TiPtSi₂ (Pmmm), -1% uniaxial strain along [010] by LAK -> volume 14.3 Å³ per atom
TaNiGa₂ (P4/mmm) by r2SCAN -> volume 14.2 Å³ per atom
KVS2O8 (C2/m) by PBEsol -> volume 13.8 Å³ per atom
NaCl-type CuO by PBEsol -> volume 9.1 Å³ per atom [experimental value: CuO (C2/c): volume 10.13 Å³/atom (diffraction)]
Y2NiZnO6 (C2/m) by PBEsol -> volume 10.6 Å³ per atom
ZnPd₂Ag (Fm-3m) by OFR2 -> volume 14.8 Å³ per atom
ScAuGa (P-62m) by PBEsol -> volume 17.9 Å³ per atom
Fe₅Ni₃ (Cmmm) by PBEsol -> volume 10.8 Å³ per atom
TiTcNiAl (F-43m) by PBEsol -> volume 13.2 Å³ per atom
Mg₂Y₃ (P4/mmm), at 6 GPa by optB88-vdW -> volume 24.9 Å³ per atom
K₂RuCl₆ (P-3m1) by GAM -> volume 27.3 Å³ per atom
MoSi₇C₈ (P3m1) by PBEsol -> volume 10.7 Å³ per atom
PtRhNiAl₃ (P4mm), +1.2% uniaxial strain along [110] by PBEsol -> volume 13.1 Å³ per atom
C₂₀H₁₄S₂ (P2₁/c), at 3 GPa by r2SCAN+D3(BJ) -> volume 8.5 Å³ per atom [experimental value: C20H14S2 (P21/c) at ambient pressure: volume 10.11 Å³/atom (93 K, diffraction)]
In₄AsSb₃ (Pc) by MACE-MPA-0 (machine-learned potential) -> volume 34.5 Å³ per atom
Ge₂Si₅C (P3m1) by PET-MAD-S 1.6 (machine-learned potential) -> volume 18.1 Å³ per atom